DFT results

compound & symmetry & system & experimental value & functional & result \\
\hline
Ag$_{2}$Al & Cmmm, orthorhombic & -0.5% [010] uniaxial strain & unstrained Ag2Al (Mg type (hP2), P63/mmc): density 8.12 g/cm³ & r2SCAN meta-GGA & lattice parameter a 4.189 Å; lattice parameter b 12.41 Å; c lattice constant 3.791 Å; calculated density 8.177 g/cm³; mean NN distance 2.782 Å; shortest center-to-vertex distance in the Al coordination polyhedron 2.769 Å \\
MgCd4Zn2Te7 & Imm2 & +1% uniaxial strain along [100] & - & HSE06 hybrid DFT & computed direct band gap 1.792 eV \\
PbSnSe2 & P4/mmm & on the lattice of PbSnS2 & - & r2SCAN meta-GGA & mean NN distance 2.947 Å; average nearest-neighbor distance at the 6-coordinate Se site 2.949 Å \\
MgVO$_{3}$ & Cmcm, orthorhombic & +2.4% biaxial strain parallel to (100) & unstrained MgVO3 (Cmmm): volume 13.88 Å³/atom (diffraction) & HSE06 hybrid DFT & cell volume per atom 14 A^3/atom \\
MnPd$_{2}$Al$_{4}$ & R$\bar{3}$m, rhombohedral & alternating spin-up and spin-down (10$\bar{1}$0) planes & - & DFT (PBEsol) & cell volume per atom 15 A^3/atom \\
Hg2Zn2SeTe3 & P-4m2 & - & - & Stillinger-Weber (force field) & cell volume per atom 29 A^3/atom \\
MoRh$_{2}$Al$_{5}$ & Cm, monoclinic & - & - & HSE06 hybrid DFT & computed band-gap energy 0.0 eV \\
BaCa$_{2}$Ga$_{4}$ & Immm, orthorhombic & - & - & r2SCAN meta-GGA & ΔE$_{f}$ -0.5 eV/atom \\
LiNiO$_{6}$I & P312, trigonal & - & - & PET-OMAD-S (machine-learned potential) & C$_{44}$ 7.36 GPa; isotropic Poisson ratio (VRH) 0.321 \\
Sn$_{2}$SeO$_{5}$ & P$\bar{4}$2$_{1}$c, tetragonal & - & - & HSE06 hybrid DFT & computed direct band gap 4.071 eV \\
V$_{2}$Sn$_{3}$Se$_{10}$ & P$\bar{3}$m1, trigonal & at p = 4 GPa & - & r²SCAN+D3(BJ) & lattice parameter a 3.654 Å; c lattice constant 28.32 Å; calculated density 6.329 g/cm³; mean NN distance 2.603 Å; shortest center-to-vertex distance in the V coordination polyhedron 2.523 Å; longest V bond length in the first coordination shell 2.525 Å \\
FeIr$_{6}$Cu & P4/mmm, tetragonal & -3.6% [110] uniaxial strain & - & HSE06 hybrid DFT & net magnetic moment μ 0.8 μB/atom \\